DFT results

Bi2CdS4 (C2/m) was studied in MS2, where its lattice parameter a equals 13.088 Å, its b lattice parameter equals 3.972 Å, its length of lattice vector c equals 14.742 Å and its β angle equals 115.95 deg. As measured, it has a = 13.12, b = 3.986, c = 14.623 Å (single crystal, 296.2 K, single-crystal X-ray diffraction, on the paper's own axes).
Within GGA-PBEsol, columbite CaNb2O6 is found to have an electronic dielectric constant of 4.77.
Within DD-RSH-CAM, rock-salt PbTe (Fm-3m) (on the r2SCAN+rVV10 structure) (remark: without spin–orbit coupling, which may invert its bands) is found to have a calculated bandgap of 0.93 eV. In the lab, it shows a band gap of 0.32 eV (rock salt, 300 K, earlier experiment).
inverse spinel NiFe2O4 (Imma, #74) was studied in LAK, where its net magnetic moment μ equals 0.29 μB/atom. When NiFe2O4 (spinel, Fd-3m) is measured, the saturation moment per atom is 0.329 μB (low temperature).
Within PBE+U, monoclinic Eu2W3O12 (C2/c, #15) is found to have a net magnetic moment μ of 0.71 μB/atom.
Within PBE+D3, cubic EuO (Fm-3m, #225) is found to have a compression modulus of 104 GPa. In experiments on it, the bulk modulus is 92 GPa (single crystal, 78 K, adiabatic).
Within vdW-DF-cx, monoclinic Pb4(BO3)2(SO4) (P2_1/c, #14) is found to have a cell volume per atom of 14.5 Å³ per atom. In the lab, Pb4(BO3)2(SO4) (P21/c) shows a volume of 14.55 Å³/atom (294 K, diffraction).
Within HSE06+D3, tolbachite (CuCl2) is found to have a site-resolved spin magnetic moment of Cu of 0.65 Bohr magnetons. In experiments on it, the ordered moment is 0.5 μB (for Cu, at 2 K, by neutron diffraction, on a powder).
C15 TmPt2 was studied in HSE06+D3 (remark: 4f moments left out), where its net magnetic moment μ equals 0.00 μB/atom.
PbF2 (Fm-3m) was studied in vdW-DF3-opt2 (remark: without LO-TO splitting), where its highest Γ-point phonon frequency equals 248 cm-1. As measured, it has a highest zone-centre phonon of 257 cm⁻¹ (300 K, Raman scattering).
Within LDA, monoclinic K6Yb3P5S20 (C2/c, #15) is found to have an E_form of -1.00 eV per atom.
Within HSE06, cubic Mo (Im-3m, #229) is found to have a compression modulus of 291 GPa. As measured, it has a bulk modulus of 272 GPa.
Within MS2, zircon-type TmPO4 is found to have an E_form of -3.13 eV per atom. Measurements on it find a formation enthalpy of -1965 kJ/mol (powder, 298.15 K, oxide-melt solution calorimetry).
tetragonal BaLa2ZnO5 (I4/mcm, #140) was studied in HSEsol, where its electronic dielectric constant equals 4.22.
orthorhombic PrPt (Pnma, #62) was studied in HSEsol, where its cell volume per atom equals 23.9 Å³ per atom.
Within PBEsol, Reuss's bound at 300 K, on the crystal relaxed again in that, cubic PrFe4P12 (Im-3, #204) is found to have a compression modulus of 167 GPa.
Within r²SCAN, orthorhombic EuF3 is found to have a cell volume per atom of 12.7 Å³ per atom. Measurements on it find a volume of 12.74 Å³/atom (diffraction).
SrZrO3 (Pnma) (on the r2SCAN structure) was studied in mBJ, where its calculated bandgap equals 4.70 eV.
Within revPBE+D3, rock-salt SrS is found to have a lattice parameter a of 5.975 Å. Experiment gives it a = 6.02 Å.
Within r2SCAN+U, CaMn2O4 (Pbcm) is found to have a site-resolved spin magnetic moment of Mn of 3.29 Bohr magnetons. When it is measured, the ordered moment is 3.6 μB (orthorhombic, for Mn, 4.2 K).
Within HSEsol, monoclinic NaSb (P2_1/c, #14) is found to have a lattice parameter a of 6.733 Å, a b lattice parameter of 6.288 Å, a length of lattice vector c of 12.368 Å and a β angle of 117.52 deg. As measured, NaSb (P21/c) has a = 6.8, b = 6.34, c = 12.48 Å (experimental cell quoted from Crystal Structures 1, on the paper's own axes).
Td-WTe2 was studied in BLYP (remark: it relaxed far from the starting structure), where its E_form equals -0.07 eV per atom. Experiment gives it a formation enthalpy of -38 kJ/mol (single crystal, 298.15 K, fluorine combustion calorimetry).
B1 BaO was studied in LDA, where its frequency of the highest optical mode at Γ with LO–TO splitting equals 405 cm-1 and its LO phonon frequency at Γ equals 405 cm-1. Measurements on BaO (Fm-3m) find a zone-centre LO phonon of 425 cm⁻¹ (cubic).
Within HSE06, Fe2B2O5 (P-1) (on the r2SCAN+U structure) is found to have a calculated direct gap Eg^dir of 3.62 eV. Experimentally, Fe2B2O5 (P-1) has a band gap of 3.6 eV (absorption edge from diffuse reflectance).
monoclinic AlCl3 (C2/m, #12) was studied in MS2, where its cell volume per atom equals 24.1 Å³ per atom. Experimentally, it has a volume of 22.09 Å³/atom (diffraction).
orthorhombic CaZrO3 was studied in RPBE, where its elastic stiffness constant C33 equals 240 GPa, its elastic stiffness constant C44 equals 77.7 GPa and its elastic stiffness constant C66 equals 84.4 GPa.
AlB2-type VB2 was studied in r²SCAN, where its compression modulus equals 296 GPa. Experiment gives VB2 (P6/mmm) a bulk modulus of 322 GPa.
Within r2SCAN+rVV10, trigonal FeBr2 (P-3m1, #164) is found to have an E_form of -0.70 eV per atom. When FeBr2 (P-3m1) is measured, the formation enthalpy is -249.8 kJ/mol, or -0.863 eV/atom (298 K).
AuCu3-type LaPd3 was studied in r²SCAN, where its cell volume per atom equals 18.5 Å³ per atom. Experiment gives it a volume of 18.89 Å³/atom (diffraction).
Within PBE0, cubic Ni3Si (Pm-3m, #221) is found to have a net magnetic moment μ of 0.00 μB/atom.
K2NiF4-type Sr2RuO4 was studied in optB86b-vdW, where its E_form equals -2.32 eV per atom.
rock-salt KBr (Fm-3m) (on the r2SCAN+rVV10 structure) was studied in an optimally tuned hybrid with spin-orbit coupling, where its calculated direct gap Eg^dir equals 7.84 eV. In experiments on KBr (Fm-3m), the band gap is 7.4 eV.